CsSc3HfGeN3 in Cmcm by r²SCAN (remark: the magnetic order is undecided) → largest site-resolved magnetic moment 0.05 Bohr magnetons, spontaneous magnetization 0.03 T, absolute DOS spin polarization at E$_F$ 12 %, energy by which FM order is favored over the best competing order 1 meV per magnetic atom
CuInSe$_2$Te$_2$Zn$_2$ in C2 by r2SCAN+rVV10 → density 5.75 g/cm3, formation energy with respect to competing phases 38 meV atom⁻¹, atomization energy per atom 3.10 eV/atom
Al2TaN4H2 in R-3m by r²SCAN → V/N 12.1 Å³/atom
KTi5O4Te2 in P4/mmm by PBEsol → V/N 16.8 Å³/atom
I$_6$SnV$_2$ in P$\bar{3}$m1 by r2SCAN+rVV10 (remark: the magnetic order is undecided) → net spin moment 0.67 Bohr magnetons per atom
BIr$_3$La in R3m by r²SCAN → ΔE$_f$ -0.68 eV/atom
Sc3MoO6 in R-3, (0001) surface by r2SCAN+U (remark: may be polar) → surface formation energy 1.64 J/m²
Ca4As2O in I-42d by r2SCAN+rVV10 → density 2.73 g/cm3, formation energy with respect to competing phases 209 meV atom⁻¹, atomization energy per atom 4.32 eV/atom
alpha-cesium chloride in Pm$\bar{3}$m by r2SCAN+rVV10 → V/N 34.1 Å³/atom [experiment: volume = 34.84 Å³/atom (diffraction)]
Mg24In2Te13Se13 in R3 by HSEsol → calculated band gap in the presence of spin-orbit coupling 1.52 eV, density 3.77 g/cm3, formation energy with respect to competing phases 69 meV atom⁻¹
Au$_2$Ni$_7$Pd$_3$ in P$\bar{1}$ by r²SCAN (remark: the magnetic order is undecided) → largest site-resolved magnetic moment 0.94 Bohr magnetons, spontaneous magnetization 0.43 T, absolute DOS spin polarization at E$_F$ 63 %, energy by which FM order is favored over the best competing order 2 meV per magnetic atom
Co$_2$Ga$_4$O$_9$ in C2/m by r²SCAN → density 6.01 g/cm3, formation energy with respect to competing phases 40 meV atom⁻¹, atomization energy per atom 4.88 eV/atom